Simulation summary

Crystal & Space group & System & experiment & Functional & Remark & Result \\
\hline
Bi₂Te₃ & R-3m, No. 166 & - & density 7.857 g/cm³ (tellurobismuthite, calculated from X-ray cell), a = 4.395, c = 30.44 Å (diffraction) & PBE+D3(BJ) & - & ρ 7.901 g/cm3; mean nearest-neighbour (NN) spacing 3.103 Å; lattice parameter a 4.387 Å; c 30.30 Å; average distance from the Bi site to its 6 nearest neighbors 3.155 Å \\
Sc₂Bi₂As₃Br₃ & C2/m, No. 12 & - & - & PBE+D3(BJ) & - & V/N 27.2 Å^3/atom \\
Pb₂ZrTiO₆ & P4mm, No. 99 & uniaxially strained by -3% along [110] & - & GW (G₀W₀@PBE) & - & calculated energy gap 3.04 eV \\
TiWO₅ & Pmc2₁, No. 26 & - & - & SevenNet-0 (machine-learned potential) & - & compression modulus 15 GPa \\
MnPdPtNi & Pmmm & at 4 GPa & - & LAK & - & net spin moment 1.34 μB/atom \\
BaCaZr2O6 & Amm2 & - & - & MACE-MPA-0 (machine-learned potential) & without LO-TO splitting & highest optical phonon frequency at Γ 757 cm^-1 \\
tetragonal SrRuO₃ & I4/mcm, No. 140 & ε_biax = +0.5% in the (001) plane & unstrained SrRuO3 (orthorhombic perovskite, Pnma): density 6518 kg/m³ & GGA-PBEsol & - & lattice parameter a 5.509 Å; c 7.872 Å; ρ 6.581 g/cm3; mean nearest-neighbour (NN) spacing 2.085 Å; shortest O–neighbor distance in the first coordination shell 1.968 Å; distance from O to its farthest first-shell neighbor 1.980 Å \\
As₂Se₃ & - & 2D sheet, -1.2% in-plane uniaxial strain perpendicular to the shortest lattice vector & - & GGA-PBEsol & - & calculated energy gap 0.65 eV \\